First-principles data

According to DFT-r2SCAN, AsSSe (P3<sub>1</sub>21) has an energy relative to competing phases of 33 meV/atom.
At the DFT-r2SCAN level, zirconium nitride (P6<sub>3</sub>/mmc) shows a mean atomic volume of 12.1 Å^3/atom. Experiment gives ZrN (Fm-3m) a volume of 11.99 Å³/atom (diffraction).